Computed values

3C-BaRuO₃, on the lattice of SrRuO3 by DFT-PBE => magnetic moment per atom 0.31 μB per atom; vs measured: unstrained BaRuO3 (3C cubic perovskite, Pm-3m): saturation moment per atom = 0.16 μB
AgTlCrO3 in Pnma by DFT-r2SCAN => magnetic moment per atom 0.42 μB per atom
LaCeO3 in P3m1, +1.6% biaxial strain in the (0001) plane by PBEsol+D3(BJ) => magnetic moment per atom 0.20 μB per atom
MgCoO₂ in R3̄m, rhombohedral by DFT-r2SCAN => magnetic moment per atom 0.75 μB per atom
L10 CoPt in P4/mmm, spins ferromagnetic by DFT-PBEsol => magnetic moment per atom 1.11 μB per atom; vs measured: CoPt (P4/mmm): net moment = 1.2 μB/atom
FeNiB in Fmmm, orthorhombic, -2% biaxial strain in the (010) plane by optB88-vdW => magnetic moment per atom 0.56 μB per atom
PbRu2ZrO6 in P4/mmm by DFT-HSE06 => magnetic moment per atom 0.20 μB per atom
Tl₂PdFeF₇ in Imma, orthorhombic by PBE+U => magnetic moment per atom 0.27 μB per atom
MnCoPd₃Pt₃ in Pmm2, orthorhombic, +4.5% shear strain between [010] and [100] by DFT-PBE => magnetic moment per atom 0.96 μB per atom
NiFe in Fmmm, +2% uniaxial strain along [100], other dimensions held by DFT-PBEsol => magnetic moment per atom 1.58 μB per atom; vs measured: unstrained Fe0.5Ni0.5 (alloy, Fm-3m): saturation moment per atom = 1.56 μB (single crystal, 300 K, disordered, volume magnetization)
Cd₄FeGaO₇ in P6₃/mmc, hexagonal by PBE+U => magnetic moment per atom 0.38 μB per atom
MnFe₆Co in P4/mmm, tetragonal, P4/mmm order with 0% unlike pairs by DFT-PBEsol => magnetic moment per atom 2.06 μB per atom
Ag₂Co₂Si₂O₇ in Ama2, orthorhombic by DFT-r2SCAN => magnetic moment per atom 0.00 μB per atom
MnFePtNi in Pmmm, +2% biaxial strain in the (100) plane, other dimensions held by revPBE (remark: not the ground state) => magnetic moment per atom 1.71 μB per atom
half-Heusler ZrCoSb in F4̄3m, cubic, on the lattice of ZrCoBi by DFT-HSE06 => magnetic moment per atom 0.00 μB per atom
cubic Laves phase YCo₂ in Fd3̄m, cubic by DFT-PBE => magnetic moment per atom 0.62 μB per atom; vs measured: YCo2 (amorphous): saturation moment per atom = 1.07 μB (per Co atom, extrapolated to 0 K)
TaV₃O₈ in Cmmm, orthorhombic, +0.8% biaxial strain in the (100) plane by DFT-PBE => magnetic moment per atom 0.33 μB per atom
ordered Fe₂In₀.₅Al₀.₅B₂ in Cmmm, orthorhombic by WC (remark: not the ground state) => magnetic moment per atom 0.52 μB per atom
MgV2O4 in I41/amd, +1% biaxial strain in the (001) plane by vdW-DF-cx => magnetic moment per atom 0.00 μB per atom
CoCu in P3m1, trigonal, -1% biaxial strain in the (0001) plane by AM05 => magnetic moment per atom 0.79 μB per atom
alpha-MnS in Fm3̄m, cubic, at 6 GPa by DFT-PBE (remark: not the ground state; doubtful) => magnetic moment per atom 2.12 μB per atom
SrMn₂SbBi in P3m1, trigonal by optB88-vdW => magnetic moment per atom 0.00 μB per atom
AgGaVO4 in Imma by PBE+U => magnetic moment per atom 0.00 μB per atom
CdI2-type MnI₂ by LDA+U (remark: not the ground state) => magnetic moment per atom 1.67 μB per atom
La2MoN2O2 in P-6m2 by RPBE => magnetic moment per atom 0.16 μB per atom
MnFe₂Pt₂Pd₇ in Pmm2, orthorhombic by DFT-r2SCAN => magnetic moment per atom 1.17 μB per atom
CoRh in P6̄m2, hexagonal by DFT-PBE => magnetic moment per atom 1.22 μB per atom
TiTaO4 in Cmmm, -2% uniaxial strain along [010] by DFT-PBE => magnetic moment per atom 0.12 μB per atom
Mn₂OSe in R3̄m, rhombohedral by DFT-PBEsol => magnetic moment per atom 2.02 μB per atom
Hf2WTiO8 in Cmm2 by optB88-vdW => magnetic moment per atom 0.17 μB per atom
NiO in R-3m, +3% biaxial strain in the (0001) plane, other dimensions held by AM05+U => magnetic moment per atom 0.00 μB per atom
WVSeTe₃ in P3m1, trigonal by DFT-PBE => magnetic moment per atom 0.15 μB per atom